Simulation summary

cubic potassium silver vanadium fluoride (KAgVF₆) (F-43m, #216); PBE+U; magnetic moment per atom: 0.11 Bohr magnetons per atom
tetragonal copper indium silicide (CuInSi) (I4mm, #107); DFT (PBE); average DOS within approximately ±0.2 eV of the Fermi level: 0.408 states/eV per atom; avg. Fermi velocity vF: 10.34 10⁵ m/s
orthorhombic lead zirconate titanate 50/50 (Pb₂ZrTiO₆) (Amm2, #38), [010] axis strained uniaxially by +2%; DFT (PBE); a-axis lattice constant: 4.035 angstrom; lattice parameter b: 8.189 angstrom; c lattice constant: 8.630 angstrom; crystallographic density Dx: 7.564 g cm⁻³; avg. NN distance rNN: 2.048 angstrom; shortest Pb nearest-neighbour distance: 2.454 angstrom
tetragonal calcium zirconium tin oxide (Ca₂ZrSnO₆) (P4/mmm, #123); r2SCAN meta-GGA; calculated band gap Eg: 3.24 eV
beta-gallium mononitride, [111] axis strained uniaxially by +1.5%; MACE-MPA-0+D3(BJ) (machine-learned potential); atomic volume: 11.5 Å^3/atom; vs observed: unstrained GaN (P63mc): volume = 11.52 Å³/atom (diffraction)
2H-WTe2 (P63/mmc); optB88-vdW; C33: 40.10 GPa; C44: 13.43 GPa; Poisson's ratio (Voigt–Reuss–Hill average): 0.219
rhombohedral PdAu intermetallic (R-3m, #166), +2.4% biaxial strain parallel to (0001), zero out-of-plane strain; PET-MAD-S 1.6 (machine-learned potential); lowest optical phonon frequency at Γ (imaginary shown as negative): 91.34 cm-1
orthorhombic titanium manganese indium antimonide (Ti₃Mn₃InSb) (Amm2, #38), +2.4% isotropic strain within the (001) plane; AM05 (remark: doubtful); magnetic moment per atom: 0.60 Bohr magnetons per atom
ZrSi3O8 (Fmm2), +3% biaxial strain in the (100) plane; DFT (PBEsol) (remark: doubtful); harmonic mean of the directional hole effective masses: 1.767 m₀
rhombohedral Mg₆WSeO₁₂ (R-3, #148); DFT (PBEsol); lowest optical phonon frequency at Γ (imaginary shown as negative): 131.3 cm-1
tetragonal tungsten silicide, -1.5% isotropic strain within the (001) plane; DFT (PBEsol) (remark: without LO-TO splitting); highest phonon wavenumber at q = 0 (without LO–TO splitting): 442 cm-1; vs observed: WSi2 (I4/mmm): highest zone-centre phonon = 450 cm⁻¹ (film, Raman scattering)
tetragonal zirconium silver copper silicide (Zr₂AgCuSi₄) (P-4m2, #115), [110] axis strained uniaxially by +0.5%; DFT-LDA; atomic volume: 15.6 Å^3/atom
bismuth(III) chloride (BiCl₃), two-dimensional crystal, in-plane uniaxial ε = +1.6%, ⊥ shortest lattice translation; DFT-LDA; strain energy: 0.182 meV/atom; σ2D (uniaxial, tensile positive): 0.071 N/m
LiAg (Pm-3m), on the lattice of ScAg; CHGNet 0.3.0 (machine-learned potential) (remark: without LO-TO splitting); highest phonon wavenumber at q = 0 (without LO–TO splitting): 162 cm-1
orthorhombic zirconium tin selenide (ZrSnSe₄) (Cmmm, #65); SCAN (remark: doubtful: it includes the strain energy of another functional's geometry); heat of formation: -0.77 eV atom⁻¹
orthorhombic vanadium(IV) oxide (VO₂) (Imma, #74), spin-polarized, FM; DFT (PBEsol); heat of formation: -2.43 eV atom⁻¹; vs observed: V2O4 (P21/c): formation enthalpy = -344 kcal/mol (298 K)